Crystal, Space group, Functional, Remark, Enthalpy of formation [eV atom⁻¹], expt.
Nb₃S₃SeTe₂, "Cm, #8", HSE06+D3(BJ), doubtful: it includes the strain energy of another functional's geometry, -0.94, -
Nb₄CuGa, "I422, #97", DFT (PBEsol), -, -0.11, -
K₂PbSTe, "P2₁/m, #11", DFT-LDA, doubtful: it includes the strain energy of another functional's geometry, -0.85, -
InAl₄N₂As₃, "R3m, #160", PET-OMat-S (machine-learned potential), -, -0.36, -
copper germanium selenide (Cu₂GeSe₃), "Cc, #9", MACE-MPA-0 (machine-learned potential), -, -0.25, "formation enthalpy -173.9 kJ/mol (powder, 298 K, EMF with a solid Cu+ electrolyte)"
Ag3Cu, P4/mmm, PET-OMAD-S (machine-learned potential), -, 0.05, -
V₄PtZn, "P4/mmm, #123", DFT (PBEsol), -, -0.16, -
NaErO₂, "I4₁/amd, #141", r2SCAN meta-GGA, -, -3.00, -
BaCO3, Ama2, DFT (PBEsol), -, -2.30, "BaCO3 (witherite, Pnma): formation enthalpy -291.3 kcal/mol (single crystal, 298 K)"
Ba2CaSrTaNbO9, P3m1, AM05, -, -3.01, -
SrPd₂As₂, "I4/mmm, #139", RPA@PBEsol, doubtful: it includes the strain energy of another functional's geometry, -0.81, -
ordered In₂Sb₀.₅As₂.₅, "Imm2, #44", SG4, -, 0.02, -
MgLa₂ZrO₆, "R3̄, #148", DFT (PBEsol), -, -3.36, -
Na2SnF6, P-31m, r²SCAN+D3(BJ)-ATM, -, -2.96, -
ordered W₀.₅Mo₀.₅Si₂, "P4/nmm, #129", r²SCAN-L, -, -0.27, -
Mo₂RhCu, "Pmmm, #47", r2SCAN meta-GGA, -, 0.03, -
SrO3, Aea2, optB88-vdW, -, -1.77, -
BaPbZnO₂Br₂, "Cm, #8", r2SCAN meta-GGA, -, -1.91, -
ZnHg₃S₂Te₂, "R3m, #160", DFT (PBEsol), -, -0.21, -
CdPtNiZn, "I4̄m2, #119", PET-OMat-S (machine-learned potential), -, -0.23, -
Ti2NiAg, Fm-3m, DFT-LDA, -, -0.03, -
In₃AsSb₂, "P3̄m1, #164", PET-MAD-S 1.6 (machine-learned potential), -, -0.07, -
ScZn₂In, "P4/mmm, #123", HSE06 hybrid DFT, doubtful: it includes the strain energy of another functional's geometry, -0.32, -
In6Bi3Pt, Cm, r2SCAN meta-GGA, -, -0.12, -
MgHgS2, Cm, r2SCAN meta-GGA, -, -0.94, -
Ti₃NbMoAl₃, "P4mm, #99", optB86b-vdW, doubtful: it includes the strain energy of another functional's geometry, -0.22, -
HfNb₂WP₄, "Pmm2, #25", r2SCAN meta-GGA, -, -0.97, -
Ta₄Pt, "I4/m, #87", DFT-LDA, doubtful: it includes the strain energy of another functional's geometry, -0.26, -
TaMo₂, "Cmme, #67", OFR2, doubtful: it includes the strain energy of another functional's geometry, -0.05, -
LiYTe2, I41/amd, r²SCAN+D3(BJ)-ATM, -, -1.53, -
HfZrSe₃Te, "P3m1, #156", r²SCAN+rVV10, -, -1.41, -
Ba₂SrInN, "P4/mmm, #123", r2SCAN meta-GGA, -, -0.52, -